Simulation summary

## NbPt2SSe5 (space group P3m1)
LDA results
V/N: 19.9 Å^3/atom

## orthorhombic TiAl2 (space group Cmmm), pressurized to 6 GPa
PBEsol results
V/N: 14.8 Å^3/atom
measured: TiAl2 (Cmmm) at ambient pressure: volume = 16.09 Å³/atom (diffraction)

## AgAlSTe (space group I212121)
PET-OMat-S (machine-learned potential) results
V/N: 26.3 Å^3/atom

## monoclinic C10H6O6 (space group C2/c), pressurized to 6 GPa
HSE06+D3 results
V/N: 8.2 Å^3/atom
measured: C10H6O6 (C2/c) at ambient pressure: volume = 10.47 Å³/atom (296 K, diffraction)

## tetragonal Zr3W2 (space group I4/mmm), ε_[001] = -1.6%, uniaxial
HSE06 results
V/N: 19.9 Å^3/atom

## Cs2CrOBr5 (space group I4mm)
PBEsol results
V/N: 31.8 Å^3/atom

## orthorhombic Cs2ZnSi (space group Cmcm), biaxial ε∥ = -3%, (001) plane
BEEF-vdW results
V/N: 39.1 Å^3/atom

## tetragonal FrCsPtH2 (space group P4/nmm)
SCAN+rVV10 results
V/N: 25.8 Å^3/atom

## tetragonal Ti4O4TeS3 (space group I4mm)
rev-vdW-DF2 results
V/N: 14.8 Å^3/atom

## Co5Ge (space group P-3m1), at 10 GPa
HSE06 results
V/N: 11.3 Å^3/atom

## triclinic Mg2HfTiN4 (space group P-1), atomic ordering with P-1 symmetry
HSE06 results
V/N: 10.4 Å^3/atom

## orthorhombic Li3AgI4 (space group Fmm2)
HSE06 results
V/N: 33.6 Å^3/atom

## tetragonal Ba4Bi2S (space group I4/mmm), pressurized to 3 GPa
r2SCAN results
V/N: 41.2 Å^3/atom

## monoclinic Ag9Cu (space group C2/m), ε_[001] = +2%, uniaxial
EAM (force field) results
V/N: 16.7 Å^3/atom

## Be8HfNb3 (space group Fmmm)
PET-MAD-S 1.6 (machine-learned potential) results
V/N: 11.9 Å^3/atom

## rhombohedral Se (space group R-3m), pressurized to 8 GPa
PET-MAD-S 1.6+D3(BJ) (machine-learned potential) results
V/N: 21.2 Å^3/atom
measured: Se (P21/c) at ambient pressure: volume = 29.81 Å³/atom (299 K, diffraction)